Simulation summary

Y₂Ni₇ (space group R3̄m, #166) | DFT-r2SCAN | formation energy -0.34 eV/atom
Nb₂SiC (space group P6₃/mmc, #194) | DFT-r2SCAN | formation energy -0.61 eV/atom
beta-VTeO₄ | r²SCAN+U | formation energy -1.83 eV/atom
LiUO₂(PO₄)·4H₂O (space group P4/n, #85) | r²SCAN+rVV10 | formation energy -1.86 eV/atom
MgHfN₂ (space group I4₁/amd, #141) | DFT-r2SCAN | formation energy -1.68 eV/atom
Ca₅Si₃ (space group I4/mcm, #140) | DFT-r2SCAN | formation energy -0.56 eV/atom; vs observed: formation enthalpy = -442.4 kJ/mol, or -0.5731 eV/atom (powder, 298 K, Knudsen effusion mass spectrometry and microbalance)
Gd₂Ni₂Al (space group Immm, #71) | DFT-r2SCAN | formation energy -0.46 eV/atom
MnCo₅Ga₂ (space group P4/mmm, #123) | DFT-r2SCAN | formation energy -0.19 eV/atom
Ba₂Sb₂O₇ (space group Imma, #74) | r²SCAN+rVV10 | formation energy -2.32 eV/atom
strontium thioaluminate (space group Fddd, #70) | DFT-r2SCAN | formation energy -1.70 eV/atom
Mg₃In (space group P6₃/mmc, #194) | DFT-r2SCAN | formation energy -0.11 eV/atom
In₈BiAs₇ (space group F4̄3m, #216) | r²SCAN+rVV10 | formation energy -0.30 eV/atom
CaHgSn₂As₄ (space group I4̄, #82) | r²SCAN+rVV10 | formation energy -0.27 eV/atom
sodium yttrium oxide (space group C2/c, #15) | DFT-r2SCAN | formation energy -3.05 eV/atom
RbLa(SeO₃)₂ (space group C2/c, #15) | r²SCAN+rVV10 | formation energy -1.96 eV/atom
orthorhombic perovskite SrTcO₃ (space group Pnma, #62) | DFT-r2SCAN | formation energy -2.43 eV/atom
MnUO4 (space group Cmmm) | DFT-HSE06 | formation energy -2.88 eV/atom
thorium silicate (space group I4₁/amd, #141) | DFT-HSE06 | formation energy -3.50 eV/atom; vs observed: formation enthalpy = -2118 kJ/mol, or -3.658 eV per atom (by oxide melt solution calorimetry)
tetravanadium heptoxide (space group P1̄, #2) | DFT-HSE06 | formation energy -2.68 eV/atom; vs observed: formation enthalpy = -2.49 eV/atom (298 K)
BaFeF₄ (space group Cmc2₁, #36) | r²SCAN+U | formation energy -3.38 eV/atom
silicon monotelluride (space group Cmcm, #63) | r²SCAN+rVV10 | formation energy 0.04 eV/atom
CaCoSi₂ (space group P2₁/m, #11) | DFT-r2SCAN | formation energy -0.53 eV/atom
Mg₂SnSiN₄ (space group I4̄2m, #121) | r²SCAN+rVV10 | formation energy -0.92 eV/atom
Hf₂AlSi₂ (space group P4/mbm, #127) | DFT-r2SCAN | formation energy -0.57 eV/atom
Zr₃S₄ (space group Cmmm, #65) | DFT-r2SCAN | formation energy -1.81 eV/atom
Hf₃Ga₅ (space group Cmcm, #63) | DFT-r2SCAN | formation energy -0.53 eV/atom
Rb₃AuSn₄ (space group Pmmn, #59) | DFT-r2SCAN | formation energy -0.39 eV/atom
α-lithium orthoborate | DFT-r2SCAN | formation energy -2.42 eV/atom
ScCdIn₂ (space group P4/mmm, #123) | r²SCAN+rVV10 | formation energy -0.41 eV/atom
MgZnS₂ (space group P4̄m2, #115) | DFT-r2SCAN | formation energy -1.30 eV/atom
Pb3AsI3 (space group P21/m) | r²SCAN+rVV10 | formation energy -0.52 eV/atom
calcium nitride bromide (space group R3̄m, #166) | r²SCAN+rVV10 | formation energy -1.68 eV/atom